hexagonal Mg₃In (P6₃/mmc, no. 194), at the lattice parameters of Ti₃In by PBEsol -> room-temperature resistivity 5.9 μΩ cm
tetragonal Ta₂Ge (I4/mmm, no. 139) by PBEsol -> room-temperature resistivity 20.4 μΩ cm [experimental value: Ta2Ge (phase not stated): resistivity = 330 μΩ cm (298 K)]
orthorhombic WRu₄Al₃ (Pmmm, no. 47) by PBEsol -> room-temperature resistivity 18.3 μΩ cm
monoclinic CoPtAl₅ (Cm, no. 8) by PBEsol -> room-temperature resistivity 16.3 μΩ cm
tetragonal Nb₂TiMo₂ (I4/mmm, no. 139) by PBEsol -> room-temperature resistivity 26.3 μΩ cm
tetragonal CuNiSb (P4/nmm, no. 129) by PBEsol -> room-temperature resistivity 13.5 μΩ cm
tetragonal Ni₅GaAs (P4/mmm, no. 123) by PBEsol -> room-temperature resistivity 13.0 μΩ cm
trigonal Ge₅C (P3m1, no. 156) by r2SCAN (remark: doubtful) -> room-temperature resistivity 65.8 μΩ cm
tetragonal TiAg₂ (P4/nmm, no. 129) by PBEsol -> room-temperature resistivity 14.5 μΩ cm
trigonal MoTi₅C₄Si₂ (P3m1, no. 156) by PBEsol -> room-temperature resistivity 23.5 μΩ cm
TaW5 (Cmmm) by PBEsol -> room-temperature resistivity 4.7 μΩ cm
orthorhombic Y₂Ir₂In (Immm, no. 71) by PBEsol -> room-temperature resistivity 46.8 μΩ cm
tetragonal MgNb₂Si₂ (P4/mbm, no. 127), at the lattice parameters of MgMo₂Si₂ by r2SCAN -> room-temperature resistivity 26.7 μΩ cm
cubic Ir₂ZnGa (Fm-3m, no. 225) by PBEsol -> room-temperature resistivity 3.0 μΩ cm
ZrAs (R3m) by PBEsol (remark: doubtful) -> room-temperature resistivity 43.1 μΩ cm [experimental value: ZrAs (P63/mmc): resistivity = 393 μΩ cm (powder, 300 K, four-lead)]
tetragonal HfZrZnAg (P4mm, no. 99) by r2SCAN -> room-temperature resistivity 29.7 μΩ cm